DFT results

compound; symmetry; case; method; remark; result; measured
In2AgPS2; I-4m2; -; GW (G0W0@r2SCAN); -; calculated smallest direct gap 1.023 eV; -
SnS2; Fd-3m; -3.6% uniaxial strain along [001], other dimensions held; PBEsol; -; calculated smallest direct gap 0.915 eV; unstrained SnS2 (CdI2 type, P-3m1): smallest direct gap 2.88 eV (single crystal, forbidden direct transitions, optical absorption)
Cd3Zn2Se3STe; Cm; -; HSE06; -; calculated smallest direct gap 1.314 eV; -
La2SrSe2F4; I4/mmm; -; HSE06; -; calculated smallest direct gap 2.222 eV; -
Bi2Sr3; P-3m1; -; TASK; -; calculated smallest direct gap 1.632 eV; -
Sn2Cd2P3Sb; C2; -; HSE06; -; calculated smallest direct gap 0.763 eV; -
Al4InAs4Sb; R3m; -; HSE06; -; calculated smallest direct gap 1.307 eV; -
Ga2Ti6O; Fm-3m; -; TPSSh; doubtful; calculated smallest direct gap 0.499 eV; -
CdLi2GeBr6; R3; with the lattice vectors of Li2CdSnBr6; HISS; -; calculated smallest direct gap 3.969 eV; -
PbPtF6; R-3; with the lattice vectors of PdPbF6; HSE12s; doubtful: it relaxed to a cell whose proportions differ from the given one's by over 8%; calculated smallest direct gap 4.986 eV; -
scheelite VLuO4; -; -; RS-DDH+SOC; -; calculated smallest direct gap 4.581 eV; VLuO4 (I41/amd): band gap 3.87 eV (luminescence excitation spectra)
NaGeO6I; P312; under biaxial strain of -2% in the (0001) plane; sX-LDA; -; "calculated smallest direct gap 5.950 eV; energy relative to the unstrained cell 13.00 meV/atom; mean in-plane stress, positive in tension -8.571 GPa"; -
BiCdBaF; P4/nmm; with the lattice vectors of BaMgBiF; PBEsol0; -; calculated smallest direct gap 1.510 eV; -
4H-GaSe; -; -; evGW0@r2SCAN; -; calculated smallest direct gap 2.223 eV; GaSe (P63mc): band gap 2.3 eV (film, 3 layers, 77 K, scanning tunnelling spectroscopy)
PdNaCsH2; I4mm; under biaxial strain of +0.75% in the (001) plane; HSE12s; -; calculated smallest direct gap 1.611 eV; -
Al2InP3; Imm2; with the lattice vectors of InAl2As3; PBE0; -; calculated smallest direct gap 2.876 eV; -